{"compound": "TaCoNiGa", "space_group": "F-43m", "method": "GGA-PBEsol", "lattice constant a [Å]": 5.886, "density [g/cm³]": 12.00, "mean distance to the nearest neighbour [Å]": 2.549}
{"compound": "La2Pd3PtAgGa3", "space_group": "Cm, monoclinic", "method": "GGA-PBEsol", "lattice constant a [Å]": 8.175, "lattice constant b [Å]": 8.236, "lattice constant c [Å]": 12.14, "density [g/cm³]": 9.575, "mean distance to the nearest neighbour [Å]": 2.657, "β of the conventional cell [°]": 109.7}
{"compound": "ZnIn8", "space_group": "I4/mmm, tetragonal", "system": "pressurized to 2 GPa", "method": "r²SCAN", "lattice constant a [Å]": 9.870, "lattice constant c [Å]": 4.438, "density [g/cm³]": 7.558, "mean distance to the nearest neighbour [Å]": 3.169, "mean distance from the Zn site to its 12 nearest neighbours [Å]": 3.182}
{"compound": "calcium fluoride hydride", "space_group": "F-43m, cubic", "method": "HSE", "lattice constant a [Å]": 5.454, "density [g/cm³]": 2.460, "mean distance to the nearest neighbour [Å]": 2.362}
{"compound": "BiAsTe3", "space_group": "R3m, rhombohedral", "method": "HSE06+D3", "lattice constant a [Å]": 4.193, "lattice constant c [Å]": 30.23, "density [g/cm³]": 7.216, "mean distance to the nearest neighbour [Å]": 2.941}
{"compound": "Y6Ru4ZnCd", "space_group": "P4/mmm", "system": "-0.75% uniaxial strain along [001]", "method": "r²SCAN", "lattice constant a [Å]": 3.439, "lattice constant c [Å]": 42.86, "density [g/cm³]": 7.308, "mean distance to the nearest neighbour [Å]": 2.965, "shortest distance from Ru to its first shell of neighbours [Å]": 2.900, "longest distance from Ru to its first shell of neighbours [Å]": 2.991}
{"compound": "CsLuCl2Br2", "space_group": "R3m", "system": "at 1.5 GPa", "method": "r²SCAN", "lattice constant a [Å]": 5.006, "lattice constant c [Å]": 26.49, "density [g/cm³]": 4.666, "mean distance to the nearest neighbour [Å]": 2.839, "shortest distance from Lu to its first shell of neighbours [Å]": 2.554, "longest distance from Lu to its first shell of neighbours [Å]": 2.944}
{"compound": "YSc4GaN6", "space_group": "P2/m, monoclinic", "system": "+4.5% strain applied along the [100] axis", "method": "r²SCAN", "lattice constant a [Å]": 5.814, "lattice constant b [Å]": 3.176, "lattice constant c [Å]": 7.853, "density [g/cm³]": 4.841, "mean distance to the nearest neighbour [Å]": 2.222, "shortest distance from N to its first shell of neighbours [Å]": 2.182}
{"compound": "famatinite-type Cu3AsSe4", "method": "r²SCAN", "lattice constant a [Å]": 5.567, "lattice constant c [Å]": 11.06, "density [g/cm³]": 5.636, "mean distance to the nearest neighbour [Å]": 2.393, "shortest distance from Cu to its first shell of neighbours [Å]": 2.381, "longest distance from Cu to its first shell of neighbours [Å]": 2.406, "measured": "a = 5.57, c = 10.957 Å (tetragonal, sphalerite-like), density 5.74 g/cm³ (298 K, pycnometric)"}
{"compound": "n-decane (C10H22)", "method": "rVV10", "remark": "doubtful", "lattice constant a [Å]": 3.990, "lattice constant b [Å]": 4.537, "measured": "a = 4.174, b = 4.724, c = 13.507 Å (150 K, on the paper's own axes)"}
{"compound": "Pd2F5", "space_group": "C2/c, monoclinic", "method": "GGA-PBEsol", "lattice constant a [Å]": 12.92, "lattice constant b [Å]": 4.990, "lattice constant c [Å]": 5.912, "density [g/cm³]": 5.500, "mean distance to the nearest neighbour [Å]": 2.030, "β of the conventional cell [°]": 102.7}
{"compound": "CaSn2Se3", "space_group": "Immm, orthorhombic", "method": "r²SCAN", "lattice constant a [Å]": 4.251, "lattice constant b [Å]": 6.001, "lattice constant c [Å]": 12.81, "density [g/cm³]": 5.227, "mean distance to the nearest neighbour [Å]": 2.990}
{"compound": "C8H28F10N4O2Ti2", "space_group": "P21/c, monoclinic", "method": "GGA-PBEsol", "remark": "not the ground state; doubtful", "lattice constant a [Å]": 8.389, "lattice constant b [Å]": 10.97}
{"compound": "Ti2PtCuAl2", "space_group": "P-6m2, hexagonal", "system": "-1.6% strain applied along the [1-100] axis", "method": "r²SCAN", "lattice constant a [Å]": 4.299, "lattice constant c [Å]": 5.521, "density [g/cm³]": 7.598, "mean distance to the nearest neighbour [Å]": 2.568, "shortest distance from Al to its first shell of neighbours [Å]": 2.476, "longest distance from Al to its first shell of neighbours [Å]": 2.864}
{"compound": "NiSi2P3", "space_group": "Imm2", "method": "r²SCAN", "lattice constant a [Å]": 3.503, "lattice constant b [Å]": 11.07, "lattice constant c [Å]": 5.285, "density [g/cm³]": 3.366, "mean distance to the nearest neighbour [Å]": 2.207, "shortest distance from Si to its first shell of neighbours [Å]": 2.246, "measured": "a = 3.505, b = 11.071, c = 5.307 Å (X-ray diffraction, on the paper's own axes)"}
{"compound": "Ag2CuAlSe4", "space_group": "I-4, tetragonal", "method": "r²SCAN", "lattice constant a [Å]": 5.829, "lattice constant c [Å]": 11.18, "density [g/cm³]": 5.441, "mean distance to the nearest neighbour [Å]": 2.438}
{"compound": "magnesium telluride", "space_group": "F-43m, cubic", "method": "r²SCAN", "lattice constant a [Å]": 6.460, "density [g/cm³]": 3.742, "mean distance to the nearest neighbour [Å]": 2.797, "shortest distance from Te to its first shell of neighbours [Å]": 2.797, "longest distance from Te to its first shell of neighbours [Å]": 2.797, "measured": "a = 6.42 Å (zincblende); MgTe (wurtzite, P63mc): density 3.85 g/cm³"}
{"compound": "BaTl2Se2O8", "space_group": "R-3m, rhombohedral", "method": "HSE", "lattice constant a [Å]": 5.929, "lattice constant c [Å]": 22.81, "density [g/cm³]": 5.969, "mean distance to the nearest neighbour [Å]": 1.903, "shortest distance from O to its first shell of neighbours [Å]": 1.639, "longest distance from O to its first shell of neighbours [Å]": 1.642}
{"compound": "La2AsN", "space_group": "P4/mmm, tetragonal", "method": "r²SCAN", "lattice constant a [Å]": 4.112, "lattice constant c [Å]": 5.838, "density [g/cm³]": 6.169, "mean distance to the nearest neighbour [Å]": 2.908}
{"compound": "POCl3", "space_group": "Pmn21, orthorhombic", "system": "pressurized to 1.5 GPa", "method": "HSE06+D3", "lattice constant a [Å]": 9.191, "lattice constant b [Å]": 5.685, "lattice constant c [Å]": 4.798, "density [g/cm³]": 2.031, "mean distance to the nearest neighbour [Å]": 1.764, "shortest distance from P to its first shell of neighbours [Å]": 1.452}
{"compound": "CsPtF6", "space_group": "R-3m, rhombohedral", "system": "-3% strain applied along the [1-100] axis", "method": "r²SCAN", "lattice constant a [Å]": 7.820, "lattice constant c [Å]": 7.929, "density [g/cm³]": 5.171, "mean distance to the nearest neighbour [Å]": 2.041, "mean transverse strain [%]": 0.708}
{"compound": "F", "space_group": "R-3m", "system": "at 8 GPa", "method": "HSE06+D3", "remark": "doubtful: two programs disagree under rVV10", "lattice constant a [Å]": 2.734, "lattice constant c [Å]": 9.986, "mean distance to the nearest neighbour [Å]": 1.384, "shortest distance from F to its first shell of neighbours [Å]": 1.384, "longest distance from F to its first shell of neighbours [Å]": 1.384, "change in volume [%]": -33.30}
{"compound": "Ag2SnSe2Te", "space_group": "Cmc21, orthorhombic", "system": "pressurized to 1 GPa", "method": "HSE", "lattice constant a [Å]": 12.84, "lattice constant b [Å]": 7.584, "lattice constant c [Å]": 7.229, "density [g/cm³]": 5.851, "mean distance to the nearest neighbour [Å]": 2.593, "shortest distance from Ag to its first shell of neighbours [Å]": 2.633}
{"compound": "K4Cu2PSb", "space_group": "Amm2", "method": "GGA-PBEsol", "lattice constant a [Å]": 6.066, "lattice constant b [Å]": 10.15, "lattice constant c [Å]": 7.458, "density [g/cm³]": 3.154, "mean distance to the nearest neighbour [Å]": 2.802}
{"compound": "L10 TiIr", "method": "GGA-PBEsol", "lattice constant a [Å]": 2.899, "lattice constant c [Å]": 3.473, "density [g/cm³]": 13.66, "mean distance to the nearest neighbour [Å]": 2.687, "measured": "a = 2.925, c = 3.446 Å (diffraction)"}
{"compound": "PdAu2F5", "space_group": "C2/m, monoclinic", "system": "-1% strain applied along the [100] axis", "method": "r2SCAN+D3(BJ)", "lattice constant a [Å]": 6.526, "lattice constant c [Å]": 4.207, "density [g/cm³]": 8.130, "mean distance to the nearest neighbour [Å]": 2.036, "mean transverse strain [%]": 0.413}
{"compound": "SnSbSe2", "space_group": "P21/m, monoclinic", "system": "(001) plane strained biaxially by -1%", "method": "r²SCAN", "lattice constant a [Å]": 5.007, "lattice constant b [Å]": 4.075, "lattice constant c [Å]": 11.30, "density [g/cm³]": 5.745, "mean distance to the nearest neighbour [Å]": 2.650, "shortest distance from Sn to its first shell of neighbours [Å]": 2.728}
{"compound": "Cd2HgO3", "space_group": "Imm2, orthorhombic", "method": "r²SCAN", "lattice constant a [Å]": 3.636, "lattice constant b [Å]": 10.93, "lattice constant c [Å]": 5.132, "density [g/cm³]": 7.713, "mean distance to the nearest neighbour [Å]": 2.212}
{"compound": "ε-dititanium nitride", "space_group": "P42/mnm, tetragonal", "system": "(110) plane strained biaxially by -1.2%", "method": "r²SCAN", "lattice constant a [Å]": 4.930, "lattice constant c [Å]": 2.991, "density [g/cm³]": 5.015, "mean distance to the nearest neighbour [Å]": 2.058, "shortest distance from Ti to its first shell of neighbours [Å]": 2.050, "longest distance from Ti to its first shell of neighbours [Å]": 2.084, "measured": "unstrained Ti2N (P42/mnm): density 4.91 g/cm³ (X-ray density); unstrained Ti2N (rutile, P42/mnm): a = 4.945, c = 3.034 Å"}
{"compound": "TaWNb2Si4P4", "space_group": "I4mm, tetragonal", "method": "r²SCAN", "lattice constant a [Å]": 4.833, "lattice constant c [Å]": 15.31, "density [g/cm³]": 7.306, "mean distance to the nearest neighbour [Å]": 2.541}
{"compound": "In4SiS4", "space_group": "Cc", "system": "+1% uniaxial strain along [010]", "method": "GGA-PBEsol", "lattice constant a [Å]": 13.66, "lattice constant b [Å]": 10.95, "lattice constant c [Å]": 6.538, "density [g/cm³]": 4.645, "mean distance to the nearest neighbour [Å]": 2.439, "shortest distance from In to its first shell of neighbours [Å]": 2.731}
{"compound": "RbCo3O6", "space_group": "C2/m", "system": "-2% biaxial strain in the (010) plane", "method": "GGA-PBEsol", "lattice constant a [Å]": 4.741, "lattice constant b [Å]": 8.451, "lattice constant c [Å]": 6.619, "density [g/cm³]": 4.617, "mean distance to the nearest neighbour [Å]": 1.943, "shortest distance from O to its first shell of neighbours [Å]": 1.846}